Calculated properties

Calculations on CoPt2Ni (Cmmm) (-0.75% biaxial strain in the (100) plane) with EAM (force field) (remark: not the ground state) yield a V/N of 12.7 Å³/atom. With Stillinger-Weber (force field), we obtain for Zn2SSe (P3m1) (+1.5% uniaxial strain along [11-20]) a V/N of 21.5 Å³/atom. With PET-MAD-S 1.6 (machine-learned potential), we obtain for Pt<sub>4</sub>SiGe<sub>3</sub> (Pm, #6) (+3% isotropic strain within the (001) plane) a V/N of 16.6 Å³/atom. Calculations on MnZn5O6 (P3m1) (-1.5% uniaxial strain along [11-20]) with PBE yield a V/N of 12.6 Å³/atom. In experiments on BaSnP2O8 (C2/m), the volume is 14.13 Å³/atom (293 K, diffraction). With r²SCAN, we obtain for alpha-BaSnP<sub>2</sub>O<sub>8</sub> a V/N of 14.2 Å³/atom. Experiment gives Li2AgPb (F-43m) a volume of 18.61 Å³/atom (diffraction). Calculations on Li<sub>2</sub>AgPb (F-43m, #216) with rev-vdW-DF2 yield a V/N of 19.6 Å³/atom. Experiment gives unstrained BaTe (Fm-3m) a volume of 42.62 Å³/atom (diffraction). Calculations on rock-salt BaTe (Fm-3m) (+2.4% uniaxial strain along [001]) with PBE yield a V/N of 45.3 Å³/atom. With RPBE, we obtain for Ni2CuZn3 (P4/mmm) (+1% biaxial strain in the (110) plane) a V/N of 13.0 Å³/atom. As measured, Li2MgPb (Fm-3m) has a volume of 19.49 Å³/atom (diffraction). Calculations on Li<sub>2</sub>MgPb (P6<sub>3</sub>/mmc, #194) with PW91 yield a V/N of 23.4 Å³/atom. Calculations on Mg<sub>2</sub>CdZn<sub>2</sub>S<sub>5</sub> (Imm2, #44) with r²SCAN yield a V/N of 21.9 Å³/atom. With PBEsol, we obtain for niobium monophosphide (NbP) (I4<sub>1</sub>md, #109) (+1.5% isotropic strain within the (110) plane) a V/N of 15.9 Å³/atom. Calculations on Zr4Nb2C3N3 (P-3m1) (+2.4% uniaxial strain along [11-20]) with PET-OMat-S (machine-learned potential) yield a V/N of 12.2 Å³/atom. With PBEsol, we obtain for PdNi<sub>3</sub>Ge<sub>2</sub>Si<sub>2</sub> (Pm, #6) (+2% [001] uniaxial strain) a V/N of 13.3 Å³/atom. Calculations on CoMnAs2 (Pmn21) (at 16 GPa) with MACE-MPA-0 (machine-learned potential) yield a V/N of 12.7 Å³/atom. Calculations on Al<sub>2</sub>SeS (R3m, #160) with PBE+D3(BJ) yield a V/N of 22.9 Å³/atom. Calculations on BaMnZn<sub>2</sub> (P4/mmm, #123) (spins antiparallel between neighbouring (100) planes) with PBE yield a V/N of 22.1 Å³/atom.